Simulation summary

formula & symmetry & method & remark & result & experiment \\
\hline
OPS3Tl3 & P-1 & DFT-r2SCAN & - & magnetic moment per atom 0.0 Bohr magnetons per atom & - \\
LiCrTiO4 (lithium chromium titanate) & Imma & r2SCAN+U & - & mean atomic volume 10 Å^3/atom & - \\
MgP2Zn2 & P-3m1 & LAK & - & mean atomic volume 18 Å^3/atom & - \\
CsCrO2 & Pna21 & r2SCAN+U & - & magnetic moment per atom 0.8 Bohr magnetons per atom & - \\
C15 Mg2Th & - & PBEsol with the coupling to phonons & - & electronic specific heat coefficient γ 9.60 mJ/(mol K²) & - \\
LiPt2Se3 & R-3m & DFT-HSE06 & - & computed E_g (direct) 1.25 eV & - \\
RhTe8 & P-1 & r2SCAN+rVV10 & - & crystallographic density D_x 6.80 g cm⁻³; cohesive energy (E_coh) 2.95 eV atom⁻¹; density of states at the Fermi level 0.41 per eV per atom & - \\
VMn6Ir6 & Cmmm & DFT-r2SCAN & the magnetic order is undecided & magnetic moment per atom 0.0 Bohr magnetons per atom & - \\
MoP2O7 & Pa-3 & r2SCAN+U & - & transport spin polarization for the optimal current direction 0.0 %; maximal altermagnetic spin-splitting energy 0.00 eV; average altermagnetic spin splitting 0.000 eV; E(lowest non-altermagnetic order) − E(lowest altermagnetic order) -0.9 meV per magnetic atom & - \\
BN5Si2Zn2 & P21 & DFT-r2SCAN & - & computed E_g (direct) 4.40 eV & - \\
T′-La438 & - & r2SCAN+U & - & ΔE_f -2.7 eV atom⁻¹ & - \\
CF2Th2 & R-3m & r2SCAN+rVV10 & - & crystallographic density D_x 9.82 g cm⁻³; cohesive energy (E_coh) 6.87 eV atom⁻¹; density of states at the Fermi level 0.315 per eV per atom & - \\
W4IrB4 & C2/m & DFT-r2SCAN & - & ΔE_f -0.3 eV atom⁻¹ & - \\
F8Lu2Pb & C2/m & DFT-r2SCAN & - & crystallographic density D_x 8.27 g cm⁻³; decomposition energy (negative if stable) 12 meV per atom; cohesive energy (E_coh) 5.58 eV atom⁻¹ & - \\
BeCuS2 & P-4m2 & r2SCAN+rVV10 & - & mean atomic volume 16 Å^3/atom & - \\
Cl5KRb2V & P4/mmm & r2SCAN+rVV10 & - & magnetic moment per atom 0.0 Bohr magnetons per atom & - \\
FeGe2O6Zn & C2/c & r2SCAN+U & - & transport spin polarization for the optimal current direction 0.0 %; maximal altermagnetic spin-splitting energy 0.00 eV; average altermagnetic spin splitting 0.000 eV & - \\
CrN2 & P63/mmc & DFT-PBE & - & bulk modulus K 319 GPa & bulk modulus = 286 GPa (in situ high-pressure X-ray diffraction) \\
Na3NpO4 & Fmmm & DFT-r2SCAN & - & crystallographic density D_x 5.82 g cm⁻³; decomposition energy (negative if stable) -26 meV per atom; cohesive energy (E_coh) 4.91 eV atom⁻¹ & - \\
Ge5La3Pt2 & Cmcm & DFT-r2SCAN & - & mean atomic volume 22 Å^3/atom & - \\
GeO6Ti2 & C2 & DFT-r2SCAN & - & mean atomic volume 22 Å^3/atom & - \\
KClO4 (potassium perchlorate) & Fmm2 & DFT-PBE & - & crystallographic density D_x 2.06 g cm⁻³; decomposition energy (negative if stable) 32 meV per atom; cohesive energy (E_coh) 3.10 eV atom⁻¹ & KClO4 (rhombic, Pnma): density = 2.52 g/cm³ (283 K) \\
Al2CuNi3 & P-3m1 & DFT-r2SCAN & - & crystallographic density D_x 7.12 g cm⁻³; cohesive energy (E_coh) 4.65 eV atom⁻¹; density of states at the Fermi level 0.54 per eV per atom & - \\
CaMn2 & P63/mmc & DFT-r2SCAN & - & ΔE_f 0.1 eV atom⁻¹ & - \\